HSE06 predicts that SrAgSeF (P4/nmm, tetragonal) has an ε_∞ of 4.93, a refractive index of 2.22, an optical anisotropy Δn of 0.246, a reflectivity below the band gap of 0.144 and an electronic polarizability volume of 10.9 Å³ per formula unit.
r²SCAN predicts that AgCuIn2S4 (I-4) has an ε_∞ of 8.18, an ε_ionic of 3.02, a refractive index of 2.86, an optical anisotropy Δn of 0.001, a reflectivity below the band gap of 0.232 and an electronic polarizability volume of 30.7 Å³ per formula unit.
r²SCAN gives BaMgZn2F8 (P-1, triclinic) an ε_∞ of 2.20, an ε_ionic of 5.26, a refractive index of 1.48, an optical anisotropy Δn of 0.058, a reflectivity below the band gap of 0.038 and an electronic polarizability volume of 11.6 Å³ per formula unit.
HSE06 predicts that La2CoScO6 (Fm-3m) has an ε_∞ of 5.12, a refractive index of 2.26, an optical anisotropy Δn of 0.000, a reflectivity below the band gap of 0.150 and an electronic polarizability volume of 16.4 Å³ per formula unit.
HSE06 predicts that HfS2 (R-3m) has an ε_∞ of 6.77, a refractive index of 2.60, an optical anisotropy Δn of 0.719, a reflectivity below the band gap of 0.198 and an electronic polarizability volume of 10.7 Å³ per formula unit. When HfS2 (P-3m1) is measured, the electronic permittivity is 6.3 (in the basal plane, FTIR micro-reflectance) and the refractive index is 2.49.
r²SCAN gives LaCuMgSe3 (P21/m) an ε_∞ of 7.51, an ε_ionic of 10.0, a refractive index of 2.74, an optical anisotropy Δn of 0.243, a reflectivity below the band gap of 0.217 and an electronic polarizability volume of 22.6 Å³ per formula unit.
HSE06 gives MgAl2Te4 (I-4) an ε_∞ of 6.30, a refractive index of 2.51, an optical anisotropy Δn of 0.037, a reflectivity below the band gap of 0.185 and an electronic polarizability volume of 34.4 Å³ per formula unit.
r²SCAN predicts that La2PtO4 (Cmce, orthorhombic) has an ε_∞ of 6.71, an ε_ionic of 10.9, a refractive index of 2.59, an optical anisotropy Δn of 0.609, a reflectivity below the band gap of 0.196 and an electronic polarizability volume of 16.7 Å³ per formula unit.
HSE06 gives BaFe(CO3)2 (P-1) an ε_∞ of 2.87, a refractive index of 1.69, an optical anisotropy Δn of 0.195, a reflectivity below the band gap of 0.066 and an electronic polarizability volume of 11.6 Å³ per formula unit.
HSE06 gives Cu3Nb2O8 (P-1, triclinic) an ε_∞ of 4.05, a refractive index of 2.01, an optical anisotropy Δn of 0.247, a reflectivity below the band gap of 0.113 and an electronic polarizability volume of 20.6 Å³ per formula unit.
HSE06 gives Si(PO4)(OH) (C2/c, monoclinic) an ε_∞ of 2.74, a refractive index of 1.66, an optical anisotropy Δn of 0.032, a reflectivity below the band gap of 0.061 and an electronic polarizability volume of 6.19 Å³ per formula unit.
r2SCAN+U and HSE06 gives Mn6O7F5 (Cm, monoclinic) an ε_∞ of 4.53, an ε_ionic of 5.84, a refractive index of 2.13, an optical anisotropy Δn of 0.550, a reflectivity below the band gap of 0.130 and an electronic polarizability volume of 25.5 Å³ per formula unit.